DFT results

Sr3CaO12 in C2, +5.4% shear strain between [010] and [001]; HSE06+BSE; binding energy of the lowest zero-momentum exciton: 2.691 eV
MoCo3NiSi7 in Pmm2; r2SCAN; cell volume per atom: 13 Å³ per atom
C8H9NSe in P-1; r2SCAN+D3(BJ) (remark: without LO-TO splitting); highest phonon wavenumber at q = 0 (without LO–TO splitting): 3214 cm-1
In2B2P3Sb in R3m; HSE06 (remark: doubtful); calculated direct band gap: 0.398 eV
MnCoGe in I4mm; WC; magnetic moment: 1.0 Bohr magnetons per atom; vs lab value: MnCoGe (Pnma): saturation moment per atom = 1.387 μB (polycrystal, 5 K, SQUID magnetometry)
Sc3SiS2 in Immm, +0.5% biaxial strain in the (001) plane; r2SCAN+D3(BJ); D(E) averaged from about 0.2 eV below to about 0.2 eV above E_F: 0.288 states/eV per atom; strain energy: 0.595 meV/atom; mean biaxial stress (tension positive): 1.017 GPa
C2H6Zn in P21/c; HSE06+BSE; binding energy of the lowest zero-momentum exciton: 1.397 eV; E_X (lowest bright state): 4.691 eV; BSE refractive index at 589 nm: 1.895
ZrRuCoGe in P-43m; r2SCAN; cell volume per atom: 15 Å³ per atom